DFT results

We ran PET-MAD-S 1.6 (machine-learned potential) on Li₄OBr₂ in I4/mmm, No. 139 (+2.25% uniaxial strain along [110], other dimensions held) (remark: without LO-TO splitting) and found that its highest-frequency Γ mode without LO–TO splitting is 539 cm⁻¹.
When CeScSi in I4/mmm, No. 139 is calculated with DFT (PBEsol), the magnetic moment is 0.4 μ_B/atom.
We ran r2SCAN+D3(BJ)-ATM on ZnIr₂Sn₂ in P3̄m1, No. 164 and found that its V/N is 18 Å^3/atom.
We ran PET-OMat-S (machine-learned potential) on In₂Ga₅P₃Bi₄ in R3m, No. 160 (remark: without LO-TO splitting) and found that its highest-frequency Γ mode without LO–TO splitting is 330 cm⁻¹.
When SrIrGe3 in I4mm is calculated with PET-OMat-S (machine-learned potential), the E_f is -0.5 eV atom⁻¹.
We ran r2SCANh on magnesium germanium nitride (MgGeN₂) in R3̄m, No. 166 (-2% biaxial strain in the (10-10) plane) and found that its theoretical band-gap energy is 3.9 eV. Experiment gives MgGeN2 (Pna21) a band gap of 4.28 eV (film, optical transmittance).
We ran HSE06 hybrid DFT on Cd4SSe3 in Pmn21 (at 4.5 GPa) and found that its maximum first-shell bond length around cadmium is 2.600 angstrom and its (V − V0)/V0 is -7.041 %.
We ran DFT-LDA on Zr₄O in Pm3̄m, No. 221 and found that its E_f is -1.3 eV atom⁻¹.
We ran MS1 on SnSiO4 in P2221 and found that its E_f is -2.1 eV atom⁻¹.
We ran MACE-MPA-0 (machine-learned potential) on WVN in P3m1 (remark: without LO-TO splitting) and found that its highest-frequency Γ mode without LO–TO splitting is 385 cm⁻¹.
When 2H-SiC in P63mc (+4.5% shear strain between [1-100] and [11-20]) is calculated with r2SCAN meta-GGA, the low-frequency dielectric constant is 10. When unstrained SiC (phase not stated) is measured, the static permittivity is 9.5.
When CuGa₃As₂Te₂ in P4̄m2, No. 115 is calculated with GAM, the min. optical phonon freq. at Γ (imag. as negative) is 44.47 cm⁻¹.